{"compound": "Pd5CdSe", "space_group": "P4/mmm", "method": "DFT (PBEsol)", "basal-plane resistivity due to electron-phonon scattering at 300 K [μΩ-cm]": 24.11, "phonon contribution to the c-axis resistivity at 300 K [μΩ-cm]": 16.98, "λe-ph": 0.224, "electron mean free path (EMFP) at 300 K [nm]": 15.53}
{"compound": "TaMo5Rh2", "space_group": "P-4m2", "method": "DFT (PBEsol)", "remark": "without LO-TO splitting", "highest-frequency Γ mode without LO–TO splitting [cm-1]": 297}
{"compound": "D022 NbPd3", "space_group": "I4/mmm", "system": "-0.5% biaxial strain in the (110) plane", "method": "PET-OMat-S (machine-learned potential)", "cell volume per atom [Å³/atom]": 15.6, "measured": "unstrained NbPd3 (I4/mmm): volume = 15.01 Å³/atom (diffraction)"}
{"compound": "Cd3Zn3S2Se4", "space_group": "P3m1", "system": "uniaxial strain ε = +0.8% along [1-100]", "method": "PET-OMat-S (machine-learned potential)", "cell volume per atom [Å³/atom]": 25.6}
{"compound": "Ba2Ag2In", "space_group": "Immm", "method": "hybrid DFT (HSE06)", "theoretical bandgap energy [eV]": 0.00}
{"compound": "PbSi7C2Ge6", "space_group": "Imm2", "method": "DFT (PBEsol)", "DOS within ~0.4 eV of EF [states/eV per atom]": 0.243}
{"compound": "Ag2TeF6", "space_group": "P-31m", "method": "SevenNet-l3i5+D3(BJ) (machine-learned potential)", "remark": "doubtful: the cell is unstable against strain in DFT", "Hill shear modulus [GPa]": 3.84, "VRH-averaged elastic modulus E [GPa]": 11.18, "single-crystal elastic constant C11 [GPa]": 48.24, "single-crystal elastic constant C12 [GPa]": 39.08, "single-crystal elastic constant C13 [GPa]": 52.51, "single-crystal elastic constant C33 [GPa]": 72.20}
{"compound": "InGa3P2Sb2", "space_group": "Amm2", "method": "SevenNet-0 (machine-learned potential)", "lowest zone-center optical phonon frequency (negative if imaginary) [cm-1]": 46.96}
{"compound": "K3Br2ClF6", "space_group": "C2/m", "method": "DFT (PBEsol)", "formation energy from the elements [eV atom⁻¹]": -1.80}
{"compound": "W2GeC", "space_group": "P63/mmc", "system": "at the lattice parameters of Nb2GeC", "method": "DFT (PBEsol)", "DOS within ~0.2 eV of EF [states/eV per atom]": 0.543}
{"compound": "CaSnI4", "space_group": "C2/m", "method": "r2SCAN+rVV10", "conduction-band effective mass [m_0]": 0.41}
{"compound": "BaMgAl3", "space_group": "I-4m2", "method": "DFT (r2SCAN)", "ρλ figure of merit for c-axis transport [10⁻¹⁶ Ω m²]": 33.01}
{"compound": "delafossite copper gallium oxide", "system": "+0.5% biaxial strain parallel to (10-10)", "method": "PET-OMat-S+D3(BJ) (machine-learned potential)", "energy relative to the unstrained structure [meV/atom]": 0.640, "mean in-plane stress (negative in compression) [GPa]": 1.839}
{"compound": "Sr2CN2F2", "space_group": "P-3m1", "system": "-1% uniaxial strain along [1-100]", "method": "DFT (r2SCAN)", "lowest zone-center optical phonon frequency (negative if imaginary) [cm-1]": 69.60}
{"compound": "Ru4Al3In9", "space_group": "P1", "system": "+2.4% biaxial strain in the (001) plane, other dimensions held", "method": "DFT (r2SCAN)", "energy relative to the unstrained structure [meV/atom]": 15.78, "mean in-plane stress (negative in compression) [GPa]": 4.702}
{"compound": "K2NiBr5", "space_group": "I4mm", "method": "DFT (r2SCAN)", "remark": "without LO-TO splitting", "highest-frequency Γ mode without LO–TO splitting [cm-1]": 275}